CrSbS3 [P3m1], sheet, 2 layers | LDA (remark: doubtful) | electron work function 5.3 eV
Cd4Se2STe [Pmm2] | PBE | effective mass of electrons 0.06 mₑ
SnGe$_{3}$Si$_{2}$N$_{8}$ [Pm, #6], neutral $\mathrm{V_{N}}$ (site 5 of 8), relative to the pure elements, supercell of 28 atoms | LDA | formation enthalpy 5.6 eV
NaBeAs [P63/mmc], Fe substituting for Be, 1 in 8 | MS2 | net spin magnetization integrated over the cell 4 Bohr magnetons | maximum site-projected spin moment 3.163 Bohr magnetons
NbWGe$_{2}$Si$_{2}$ (100) surface [C2/m, #12], d$_{slab}$ = 8.1 Å | PBEsol | density of states within about 0.2 eV of the Fermi energy 0.568 states/eV per atom
strontiofluorite (SrF$_{2}$) | r²SCAN | V/N 16 A^3/atom; vs expt.: volume 16.26 Å³/atom (diffraction)
Rh [Fm-3m], neutral O interstitial, 27-atom cell, from the pure elements | r²SCAN | formation enthalpy 1.6 eV
trigonal Te (0001) surface [P3$_{1}$21, #152], d$_{slab}$ = 4.0 Å | HSE06 | electron work function 4.1 eV; vs expt.: Te (hexagonal, P3121): work function 4.95 eV
Hf2ZrSe6 [R-3] | WC (remark: doubtful: the gap is so narrow that the bands may be crossed or inverted) | theoretical lowest direct bandgap 0.936 eV
MgGeN$_{2}$ (11-20) surface [R3m, #160], d$_{slab}$ = 6.4 Å | PBEsol | E$_{surf}$ 1.3 J/m2
Tl$_{2}$VCS [P-6m2, #187], $\mathrm{Pb_{Tl}}$, Pb doping level: 25% | PBE | density of states within about 0.4 eV of the Fermi energy 0.502 states/eV per atom | spin polarisation near the Fermi level 47.67 % | net spin magnetization integrated over the cell 1.663 Bohr magnetons | maximum site-projected spin moment 0.890 Bohr magnetons
GaAl$_{3}$As$_{3}$Bi [R3m, #160], $\mathrm{Zn_{Ga}}$, 1 out of 4 | r²SCAN | cell parameter a 4.098 Å | unit-cell parameter c 40.96 Å | average distance from the dopant site to its 4 nearest neighbors 2.466 Å | lattice volume change on a per-atom basis -0.555 %
Hg$_{4}$Zn$_{2}$Se$_{2}$STe$_{3}$ [Pm, #6] | PET-OMAD-S (machine-learned potential) | highest zone-center phonon frequency of the computed cell 278.0 cm-1 | ΔE$_{mix}$ vs. Pm Hg$_{4}$Zn$_{2}$Se$_{3}$Te$_{3}$ and Pm Hg$_{4}$Zn$_{2}$S$_{3}$Te$_{3}$ 0.135 meV/atom
BeCdSn$_{2}$P$_{4}$ [I-4, #82] | PET-MAD-S 1.6 (machine-learned potential) | VRH shear modulus G 37.50 GPa | E$_{VRH}$ 95.35 GPa | highest zone-center phonon frequency of the computed cell 516.4 cm-1 | ΔE$_{mix}$ vs. I-42d CdSnP$_{2}$ and I-42d BeSnP$_{2}$ 16.77 meV/atom | Poisson's ratio (Hill) 0.271 | longitudinal wave speed c$_{L}$ in a polycrystal 5.191 km/s
NaBi [P4/mmm] | optB88-vdW | enthalpy of formation -0.3 eV/atom; vs expt.: formation enthalpy -15.6 kcal/mol (298 K)
AgCuAu$_{3}$Sn$_{3}$ [Pm, #6], neutral $\mathrm{V_{Au}}$ (site 3 of 3), 32-atom supercell | PBE | average outward displacement of the defect's nearest neighbors -0.234 Å | max. displacement of host atoms 0.741 Å
CuAl$_{3}$ [Pm-3m, #221] | PBEsol | density of states within about 0.2 eV of the Fermi energy 0.354 states/eV per atom | ⟨v$_{F}$⟩ 12.85 10⁵ m/s
Ga$_{3}$PAs$_{2}$ [P3m1, #156], neutral $\mathrm{V_{P}}$ (site 2 of 2), 36-atom supercell | PBE | theoretical E$_{gap}$ (HOMO-LUMO) 0.000 eV
Sc$_{2}$S$_{2}$Se [I-4m2, #119] | PBE0 | theoretical lowest direct bandgap 2.078 eV
Rb$_{2}$Au$_{2}$ICl$_{5}$ [P1, #1] | r²SCAN | V/N 32 A^3/atom
WMo$_{2}$Si$_{6}$ (001) surface [C222, #21], d$_{slab}$ = 13.2 Å | MS2 | theoretical band gap E$_{g}$ 0.0 eV
Rb$_{2}$PtC$_{2}$ (11-20) surface [P-3m1, #164], d$_{slab}$ = 8.2 Å | PET-OMat-S (machine-learned potential) | E$_{surf}$ 0.3 J/m2
Cd2SSe [R-3m] | PBE (remark: doubtful) | density of states within about 0.2 eV of the Fermi energy 0.103 states/eV per atom
K$_{2}$SnTe$_{3}$ (001) surface [Cmce, #64], d$_{slab}$ = 8.8 Å | PBE | E$_{surf}$ 0.1 J/m2